Computed values

F6 Mg1 Mo1 [P-31c, #163] | HSE12s | calculated band gap 2.78 eV
MgPd2Ag [P4/mmm] | AM05 | calculated band gap 0.00 eV
In4 Lu1 [P21/m, #11] | HSEsol | calculated band gap 0.00 eV
WAlSe4 [Pmmm] | PBEsol | calculated band gap 0.00 eV
Sr2CdZnO2S2 [P3m1] | SCAN+rVV10 | calculated band gap 2.54 eV
N5 Nb3 W1 Zr1 [Imm2, #44] | HSE06 | calculated band gap 0.00 eV
AgCdCO3H [P-6m2, #187] | LDA | calculated band gap 1.38 eV
Nb2 Ru3 Y1 [P4/mmm, #123] | PBEsol | calculated band gap 0.00 eV
S1 Se1 W1 [P3m1, #156] | HSE06+D3 | calculated band gap 1.18 eV [experiment: S1 Se1 W1 (R3m): optical gap = 1.77 eV (film, 1 layer, 295 K, micro-photoluminescence peak)]
Au1 Lu1 O2 [R-3m, #166] | PBEsol | calculated band gap 2.34 eV
Ag2 Al1 Ba1 S4 [I-42m, #121] | r2SCAN+SOC | calculated band gap 0.00 eV
Ba2FeTaO6 (barium iron tantalate) [P4/mmm, #123] | PBEsol (remark: not the ground state) | calculated band gap 0.00 eV